First-principles data

According to BEEF-vdW, on RPBE's structures, the (100) face of rutile NbO<sub>2</sub> has a H adsorption energy (BEEF-vdW) of 0.36 eV. According to r2SCAN+rVV10, Ba2(BO3)I [P-3m1] has a volume per atom of 22.2 Å³ per atom. According to r2SCAN+rVV10, against HSE06's band edges, H<sub>i</sub> in ZnBe<sub>3</sub>Te<sub>4</sub> [#156] has a donor energy level below the bottom of the conduction band of 2.15 eV, an acceptor ionisation energy (E<sub>A</sub> − E<sub>V</sub>) of 0.31 eV, a distance of the deepest charge transition level from the closer band edge of 0.31 eV and a formation energy of H_i⁺ at the VBM of 1.84 eV. According to r2SCAN meta-GGA, In<sub>2</sub>Zr<sub>6</sub>C<sub>3</sub>S<sub>6</sub> [#162] has a magnetic moment of 0.00 μ_B/atom. At the r2SCAN+rVV10 level, La5Al4Br4 [I4/mcm] shows a shear modulus G of 33 GPa and a Young's modulus of 82 GPa. At the r2SCAN+rVV10 level, MnGeO<sub>4</sub> [#62] shows an E<sub>form</sub> of -1.97 eV per atom. At the r2SCAN meta-GGA level, neutral V<sub>N</sub> in La<sub>2</sub>WMoN<sub>6</sub> [#146] shows a change in net magnetic moment per vacancy of 0.00 μ_B. According to r2SCAN meta-GGA, Bi8Ge3O18 [P1] has a calculated bandgap energy of 2.46 eV. At the r2SCAN+rVV10 level, GeTa<sub>2</sub>O<sub>6</sub> [#2] shows a magnetic moment of 0.00 μ_B/atom. According to r2SCAN+rVV10, MgZr<sub>3</sub>Bi<sub>2</sub> [#129] has an E<sub>form</sub> of -0.43 eV per atom. At the r2SCAN meta-GGA level, BaSrTi<sub>2</sub>O<sub>6</sub> [#15] shows an activation energy for electron hopping of 0.23 eV. At the HSE06 hybrid DFT level, ScVO4 [C2/m] shows a calculated min. direct gap of 3.85 eV. Experimentally, ScVO4 (I41/amd) has an optical gap of 3.49 eV (77 K, lowest band of the luminescence excitation spectrum). According to a fit to the RPA's screening (on r2SCAN's bands), RbAgHfSeS<sub>2</sub> [#11] has an inverse screening radius of 1.25 Å⁻¹. At the r2SCAN meta-GGA level, TlGa<sub>3</sub>(BO<sub>3</sub>)<sub>4</sub> [#148] shows a calculated bandgap energy of 2.96 eV. According to r2SCAN meta-GGA, ZnSBr<sub>2</sub> [#5] has an E<sub>form</sub> of -0.77 eV per atom. According to r2SCAN meta-GGA, Co6Ru2Al17Ge3 [Amm2] has an E<sub>form</sub> of -0.40 eV per atom. At the r2SCAN+rVV10 level, CsSeS [#15] shows a volume per atom of 36.4 Å³ per atom. According to HSE06 hybrid DFT, Ba3AlO4F [I4/mcm] has a calculated min. direct gap of 5.51 eV. According to r2SCAN meta-GGA, Re<sub>2</sub>O<sub>7</sub> [#19] has a volume per atom of 14.7 Å³ per atom. Experimentally, Re2O7 (P212121) has a volume of 14.38 Å³/atom (diffraction). According to r2SCAN+U, V2O5 [P1] (no spin) has a volume per atom of 11.8 Å³ per atom. When V2O5 (Pmmn) is measured, the volume is 12.80 Å³/atom (292 K, diffraction). According to r2SCAN+rVV10, the (110) face of K<sub>2</sub>HfTe<sub>3</sub> [#12] has a surface energy per unit area of 0.38 J/m2. At the r2SCAN meta-GGA level, the (001) face of ReAlGe [#129] shows a workfunction of 4.79 eV. According to an optimally tuned hybrid (PBE-based), Na<sub>2</sub>LiBiO<sub>4</sub> [#13] has a SR exact-exchange weight from optimal tuning of 24.2 % and a Wannier spread Ω of the orbital used for tuning of 0.96 Å². At the r2SCAN+rVV10 level, the (100) face of InAl<sub>3</sub>Sb<sub>4</sub> [#215] shows a surface energy per unit area of 0.93 J/m2.